First-principles data

r2SCAN-L run on titanium mononitride (TiN), (111) biaxial strain, ε = +1.2% finished: volume = 10 Å³ per atom [experimental value: unstrained TiN (Fm-3m): volume 9.51 Å³/atom (diffraction)]
DFT-r2SCAN run on SnSiGe2 [R3m], pressure: 0.5 GPa finished: volume = 25 Å³ per atom
optB86b-vdW run on In2Se [P-3m1] finished: volume = 28 Å³ per atom
rVV10 run on bismuth sulfide bromide (BiSBr) [P2_1/m], (100) biaxial strain, ε = -0.8% finished: volume = 31 Å³ per atom [experimental value: unstrained BiSBr (Pnma): volume 26.00 Å³/atom (diffraction)]
DFT-PBEsol run on MgNi2In [P6_3/mmc] finished: volume = 15 Å³ per atom
DFT-r2SCAN run on GaAl3N3P [Cm], (010) biaxial strain, ε = +1.5% finished: volume = 13 Å³ per atom
MACE-MPA-0 (machine-learned potential) run on AlB3N3Sb [R3m] finished: volume = 10 Å³ per atom
CAM-B3LYP run on Hg2ZnSeTe2 [Imm2] finished: volume = 31 Å³ per atom
r2SCAN+SOC run on KNaZn2Bi2 [P4mm] finished: volume = 29 Å³ per atom
mBEEF run on Nb3AsP2 [P-6m2] finished: volume = 16 Å³ per atom
HSEsol run on scheelite-type scandium vanadate finished: volume = 10 Å³ per atom [experimental value: ScVO4 (I41/amd): volume 11.72 Å³/atom (diffraction)]
vdW-DF-cx run on Ti2W2C3 [I4/mmm] finished: volume = 11 Å³ per atom
DFT-r2SCAN run on ScAl4Sb3P2 [P1] finished: volume = 27 Å³ per atom
DFT-PBEsol run on Rb3RhH6 [Fm-3m] finished: volume = 16 Å³ per atom
DFT-PBEsol run on sanmartinite (zinc tungstate), -1.2% uniaxial deformation along [001] finished: volume = 11 Å³ per atom [experimental value: unstrained ZnWO4 (P2/c): volume 11.07 Å³/atom (293 K, diffraction)]
r2SCAN+D3(BJ)-ATM run on CuHg2AlSe4 [I-4] finished: volume = 25 Å³ per atom
DFT-r2SCAN run on CdZn2O3 [Cmc2_1] finished: volume = 13 Å³ per atom
DFT-PBEsol run on SrAgO2 [P4/mmm] finished: volume = 15 Å³ per atom
WC run on Hf2AgCu [P4/mmm] finished: volume = 18 Å³ per atom
DFT-PBEsol run on Sb2SeSTe [Cc] finished: volume = 29 Å³ per atom
PET-OMat-S+D3(BJ) (machine-learned potential) run on C40 molybdenum disilicide, (10-10) biaxial strain, ε = +1.2% finished: volume = 13 Å³ per atom [experimental value: unstrained MoSi2 (I4/mmm): volume 13.42 Å³/atom (diffraction)]
DFT-HSE06 run on PdNiAs [P-62m] finished: volume = 14 Å³ per atom
rMS-RPBEl run on Co2Zn2Ge [P-3m1] finished: volume = 13 Å³ per atom
PET-OMat-S (machine-learned potential) run on AgZn3InS5 [P1], at 2 GPa finished: volume = 21 Å³ per atom
DFT-HSE06 run on La3ZnIn2 [P4/mmm], (001) biaxial strain, ε = +1.5% finished: volume = 30 Å³ per atom
DFT (LDA) run on PbAt2 [P63mc], +2.4% uniaxial strain along [11-20] finished: volume = 42 Å³ per atom
DFT-PBEsol run on Cs2Ag2ZrS4 [C222] finished: volume = 28 Å³ per atom
DFT-HSE06 run on CaNi3Al2 [P6/mmm], pressure: 8 GPa finished: volume = 14 Å³ per atom
HSE06+D3 run on CIN [R3m], pressure: 3 GPa finished: volume = 22 Å³ per atom
DFT-HSE06 run on In3GaAsSb3 [R3m] finished: volume = 32 Å³ per atom
vdW-DF-cx run on ScAs3Te6 [R3m] finished: volume = 28 Å³ per atom
WC run on MgAl2Se4 [I-42m] finished: volume = 25 Å³ per atom